SrBiS2F (P4/nmm): theory against experiment

### Lattice constant a
| source | value | notes |
|---|---|---|
| PBE+D3(BJ) | 4.022 Å | calculated |
| r2SCAN+D3(BJ) | 4.028 Å | calculated |
| measured | 4.084 Å | tetragonal LaOBiS2-type, powder XRD |
| measured | 4.08 Å | tetragonal layered, single crystal, 293 K, single-crystal XRD |